DFT results

Q: What does LDA (VWN) give for Ta2TiMo9 (Immm)?
A: The density of states within about 0.4 eV of the Fermi energy is 0.592 states/eV per atom.

Task: estimate the SCAN result for TiMo3S5Te3 (P3m1).
Answer: density of states within about 0.4 eV of the Fermi energy 0.261 states/eV per atom

Task: estimate the LDA result for InAl<sub>6</sub>Sb<sub>3</sub>As<sub>4</sub> (C2/m) (external pressure of 8 GPa).
Answer: density of states within about 0.4 eV of the Fermi energy 0.333 states/eV per atom

Q: What does GAM give for ScMnCo4 (F-43m)?
A: The density of states within about 0.4 eV of the Fermi energy is 1.042 states/eV per atom, the spin polarization around the Fermi energy is -67.00 % and the maximum local spin moment is 3.810 Bohr magnetons.

Task: estimate the r2SCAN result for Co<sub>5</sub>Si (P2/m).
Answer: density of states within about 0.4 eV of the Fermi energy 0.735 states/eV per atom, spin polarization around the Fermi energy -54.49 %, Γ-point frequency of the computational cell's topmost phonon branch 338.9 cm^-1 and maximum local spin moment 1.753 Bohr magnetons

Q: What does HISS give for Sc<sub>3</sub>CoNi<sub>2</sub> (P4/mmm)?
A: The density of states within about 0.4 eV of the Fermi energy is 0.367 states/eV per atom, the spin polarization around the Fermi energy is 40.32 % and the maximum local spin moment is 1.594 Bohr magnetons.

Q: What does MS0 give for Zr<sub>3</sub>MoS<sub>4</sub>Se<sub>2</sub>Te<sub>2</sub> (P1)?
A: The density of states within about 0.4 eV of the Fermi energy is 0.282 states/eV per atom, the spin polarization around the Fermi energy is 38.42 % and the maximum local spin moment is 1.301 Bohr magnetons.

Task: estimate the TM result for TaFeCoSi (F-43m).
Answer: density of states within about 0.4 eV of the Fermi energy 0.263 states/eV per atom, spin polarization around the Fermi energy 91.26 % and maximum local spin moment 1.122 Bohr magnetons

Q: What does r2SCAN give for Co<sub>2</sub>NiRu<sub>5</sub> (I4/mmm)?
A: The density of states within about 0.4 eV of the Fermi energy is 1.208 states/eV per atom, the spin polarization around the Fermi energy is -1.94 %, the Γ-point frequency of the computational cell's topmost phonon branch is 240.6 cm^-1, the maximum local spin moment is 1.617 Bohr magnetons and the energy relative to the composition-weighted average of CoNi<sub>3</sub> and CoRu<sub>3</sub> in their P4/mmm forms is 19.77 meV per atom.

Task: estimate the HSE06 result for CoRuPd<sub>4</sub>Al<sub>6</sub> (I4/mmm) (remark: doubtful: the cells may be in different spin or electronic states, so their differences needn't come from the stated change).
Answer: density of states within about 0.4 eV of the Fermi energy 0.223 states/eV per atom and Γ-point frequency of the computational cell's topmost phonon branch 382.2 cm^-1

Task: estimate the HSE06 result for CoCN<sub>2</sub> (cobalt carbodiimide) (P6<sub>3</sub>/mmc) (remark: doubtful: a missing or small moment may come from starting with too little spin, or none).
Answer: density of states within about 0.4 eV of the Fermi energy 0.269 states/eV per atom

Task: estimate the HSE03 result for Nb<sub>4</sub>Rh<sub>4</sub>Sn<sub>3</sub>Sb (P-43m) (-0.5% equibiaxial strain in (111)).
Answer: density of states within about 0.4 eV of the Fermi energy 0.760 states/eV per atom, ΔE vs. the undeformed cell 0.821 meV per atom and average in-plane normal stress (+ tensile, − compressive) -1.380 GPa

Q: What does LDA give for YScSeS (Cm)?
A: The density of states within about 0.4 eV of the Fermi energy is 0.346 states/eV per atom.

Task: estimate the TM result for Mn<sub>3</sub>Pt (R-3m).
Answer: density of states within about 0.4 eV of the Fermi energy 1.105 states/eV per atom, spin polarization around the Fermi energy 12.03 % and maximum local spin moment 0.835 Bohr magnetons
In experiments on Mn3Pt (Pm-3m), the ordered moment is 3 μB (for Mn, 77 K, neutron powder diffraction).

Task: estimate the HSE06 result for YZr<sub>4</sub>O<sub>9</sub> (P1) (external pressure of 10 GPa).
Answer: density of states within about 0.4 eV of the Fermi energy 0.172 states/eV per atom

Task: estimate the TM result for Hf<sub>2</sub>ZrPd<sub>3</sub>Zn<sub>6</sub> (Imm2).
Answer: density of states within about 0.4 eV of the Fermi energy 0.420 states/eV per atom

Task: estimate the HSE06 result for MgIr<sub>3</sub> (Imm2).
Answer: density of states within about 0.4 eV of the Fermi energy 0.392 states/eV per atom

Q: What does r2SCAN give for Ti<sub>3</sub>Sb (Pm-3n)?
A: The density of states within about 0.4 eV of the Fermi energy is 1.402 states/eV per atom and the Γ-point frequency of the computational cell's topmost phonon branch is 316.0 cm^-1.

Task: estimate the HSE12s result for CaCdCu<sub>4</sub>O<sub>6</sub> (Pmm2) (-1.5% equibiaxial strain in (100)).
Answer: density of states within about 0.4 eV of the Fermi energy 0.207 states/eV per atom, ΔE vs. the undeformed cell 2.094 meV per atom and average in-plane normal stress (+ tensile, − compressive) -1.907 GPa

Task: estimate the r2SCAN result for Pt<sub>9</sub>MgAl<sub>2</sub> (P-3m1).
Answer: density of states within about 0.4 eV of the Fermi energy 0.613 states/eV per atom, G<sub>VRH</sub> 91.60 GPa, Hill-averaged Young's modulus 242.9 GPa, second-order elastic constant C<sub>11</sub> 369.5 GPa, second-order elastic constant C<sub>12</sub> 170.1 GPa and second-order elastic constant C<sub>13</sub> 156.1 GPa

Task: estimate the PBEsol result for Ga<sub>7</sub>NP<sub>3</sub>Sb<sub>3</sub> (R3m) (lattice parameters set to Ga<sub>7</sub>NP<sub>3</sub>As<sub>3</sub> values).
Answer: density of states within about 0.4 eV of the Fermi energy 0.149 states/eV per atom

Task: estimate the LDA result for Ta4TiVN6 (P-6).
Answer: density of states within about 0.4 eV of the Fermi energy 0.170 states/eV per atom

Task: estimate the PBEsol result for Hf<sub>5</sub>ZrAs<sub>8</sub> (I-4).
Answer: density of states within about 0.4 eV of the Fermi energy 0.221 states/eV per atom, G<sub>VRH</sub> 71.38 GPa, Hill-averaged Young's modulus 180.8 GPa, Γ-point frequency of the computational cell's topmost phonon branch 224.5 cm^-1, energy relative to the composition-weighted average of Hf<sub>3</sub>As<sub>4</sub> and Zr<sub>3</sub>As<sub>4</sub> in their I-43d forms -0.192 meV per atom and polycrystalline Poisson's ratio ν (Hill average) 0.267

Task: estimate the HSEsol result for La2NiPtZn (Cm).
Answer: density of states within about 0.4 eV of the Fermi energy 0.514 states/eV per atom and energy relative to the composition-weighted average of La<sub>2</sub>Ni<sub>2</sub>Zn and La<sub>2</sub>Pt<sub>2</sub>Zn in their Immm forms -8.550 meV per atom